Simulation summary

CsGeSbBr6 in P312 by HSE06 → bulk elastic modulus 11 GPa
tetragonal U2N2Te in I4/mmm, No. 139, +5.4% shear strain between [100] and [001] by PBEsol+SOC → net magnetic moment μ 0.67 Bohr magnetons per atom
orthorhombic AgCo7 in Fmm2, No. 42, +2% biaxial strain in the (001) plane by PBEsol (remark: doubtful) → strain energy per atom 9.882 meV per atom
tetragonal LiBaSeF in P4/nmm, No. 129 by PET-MAD-S 1.6 (machine-learned potential) → frequency of the lowest Γ-point optical mode (negative values denote imaginary frequencies) 75.95 1/cm
monoclinic C8H7NO2 in P21, No. 4 by evGW0@r2SCAN → calculated smallest direct gap 4.898 eV
rhombohedral Sn6InCu in R-3, No. 148, -1.2% uniaxial strain along [1-100] by BEEF-vdW → calculated Eg 0.00 eV
orthorhombic ordered In0.875Al0.125As in Amm2, No. 38 by HSE06 → calculated Eg 0.67 eV
GeS2 in P42/nmc, +1% uniaxial strain along [001] by HSE06+D3 → calculated smallest direct gap 2.654 eV
CsHg in P-1 by PBEsol → bulk elastic modulus 7 GPa
rhombohedral Sn2TiS3Se3 in R3, No. 146, +2% uniaxial strain along [11-20] by HSE06+D3 → strain averaged over the two transverse directions -0.566 %
trigonal Sn3ZrSe8 in P-3m1, No. 164 by LDA (remark: doubtful: it includes the strain energy of another functional's geometry) → formation energy per atom -0.52 eV/atom
tetragonal AlGa6Mg in P4/mmm, No. 123, at 7.5 GPa by PBEsol → volume per atom 15.8 Å³ per atom
NaLi2CrO4 in I-42m, at 2.5 GPa by r2SCAN → lattice parameter a 4.980 Å, length of lattice vector c 6.867 Å, ρ 2.980 g/cm³, average distance from each atom to its closest neighbor 1.847 Å, minimum first-shell distance around Li 1.942 Å, distance from lithium to the furthest atom in its first coordination sphere 1.942 Å
monoclinic SnGa2NiAg2La3 in Cm, No. 8 by PBEsol → formation energy per atom -0.51 eV/atom
CdSnS in P3m1, +2.4% biaxial strain in the (0001) plane, other dimensions held by LAK → calculated Eg 0.00 eV
monoclinic Cd5Mg2STe6 in Cm, No. 8 by r2SCAN → formation energy per atom -0.74 eV/atom
In3BiO7 in Cmcm by mBEEF → calculated smallest direct gap 0.360 eV
PbHgSe2 in I-42d by PET-MAD-S 1.6 (machine-learned potential) (remark: doubtful: the cell is unstable against strain in DFT) → C11 47.51 GPa, C12 39.70 GPa, C13 37.16 GPa, C33 34.77 GPa, C44 -5.72 GPa
monoclinic AlGa5N3Sb3 in Cm, No. 8 by PBEsol → density of states within about 0.4 eV of the Fermi energy 0.216 states/eV per atom
tetragonal Sn2Ga2Y2N in I4/mmm, No. 139, on the lattice of Y2Ga2Ge2N by r2SCAN → average distance from each atom to its closest neighbor 2.382 Å, ⟨d⟩ from the Sn site to its 9 NNs 2.968 Å
tetragonal manganese(II) nitride (Mn3N2) in I4/mmm, No. 139, +3% uniaxial strain along [001] by rMS-RPBEl (remark: not the ground state) → density of states within about 0.2 eV of the Fermi energy 0.794 states/eV per atom, spin polarization near EF -10.14 %, maximum spin magnetic moment on a single atom 2.960 Bohr magnetons [measured: unstrained Mn3N2 (I4/mmm): ordered moment 3.4 μB (for Mn, 11 K, neutron powder diffraction)]
orthorhombic Bi3Sc4Se in Cmmm, No. 65, P2/m order by PBEsol → density of states within about 0.4 eV of the Fermi energy 0.413 states/eV per atom, total energy with respect to the Cmmm-ordered phase 0.001 meV per atom
orthorhombic IrTeBr in Pmmn, No. 59 by r2SCAN+D3(BJ) → ρ 8.723 g/cm³, average distance from each atom to its closest neighbor 2.588 Å, lattice parameter a 3.846 Å, b 5.221 Å, length of lattice vector c 7.578 Å, ⟨d⟩ from the Te site to its 4 NNs 2.628 Å
tetragonal Ir2PdCu3Fe6 in P4/mmm, No. 123 by PET-OMat-S (machine-learned potential) → C44 115.2 GPa, νH 0.270, polycrystalline longitudinal sound velocity 4.902 km s⁻¹, transverse sound velocity vt of the polycrystalline aggregate 2.752 km s⁻¹, θD from elastic constants 391.1 K
cubic Ga6Cs in Pm-3m, No. 221 by SevenNet-l3i5 (machine-learned potential) → C11 38.38 GPa, C12 14.37 GPa, C44 -3.17 GPa
tetragonal SnNd2LaO in P4/mmm, No. 123, -1% biaxial strain in the (001) plane by HSE06 → calculated Eg 0.00 eV
Sn2HfTe6, two-dimensional structure by LDA (remark: doubtful) → density of states within about 0.2 eV of the Fermi energy 0.385 states/eV per atom
chalcopyrite silver aluminum selenide in I-42d, No. 122, +1.6% uniaxial strain along [110] by PBEsol → volume per atom 24.2 Å³ per atom [measured: unstrained AgAlSe2 (I-42d): volume 23.83 Å³/atom (diffraction)]
Ba3ScFe2O9 in P-3m1 by CHGNet 0.3.0 (machine-learned potential) → Voigt–Reuss–Hill shear modulus 45.91 GPa, Young's modulus (Voigt–Reuss–Hill average) 119.7 GPa, C11 166.6 GPa, C12 71.34 GPa, C13 64.68 GPa, C33 182.0 GPa
tetragonal Ga5CoU in P4/mmm, No. 123 by r2SCAN → formation energy per atom -0.31 eV/atom
trigonal Mo2VSn2Se10 in P-3m1, No. 164 by rVV10 → net magnetic moment μ 0.08 Bohr magnetons per atom
monoclinic Ga6As3P2Sb in Cm, No. 8, +2% uniaxial strain along [001] by r2SCAN → volume per atom 23.3 Å³ per atom